DFT results

- GeSc₂Te₄ (I4̄m2, tetragonal): GGA-PBE cell volume per atom 29 A^3/atom
- Bi₂ScAlO₆ (P4/mmm, tetragonal): GGA-PBE cell volume per atom 12 A^3/atom
- PtSSe (C2/m, monoclinic), (001) in-plane biaxial strain of -0.8%: PBE+D3(BJ) cell volume per atom 18 A^3/atom
- InAlAsSb (R3m): r²SCAN cell volume per atom 29 A^3/atom
- beta-Mg2P2O7 (C2/m): LAK cell volume per atom 11 A^3/atom [measured: volume = 10.69 Å³/atom (diffraction)]
- NbMoCSi (P3m1, trigonal), P3m1 site ordering, fraction of unlike pairs = 14%: SevenNet-0 (machine-learned potential) cell volume per atom 14 A^3/atom
- YSc₅N₆ (P3̄m1, trigonal): LDA cell volume per atom 11 A^3/atom
- PbZnSe₂ (R3̄m, rhombohedral), at p = 1 GPa: optB88-vdW cell volume per atom 24 A^3/atom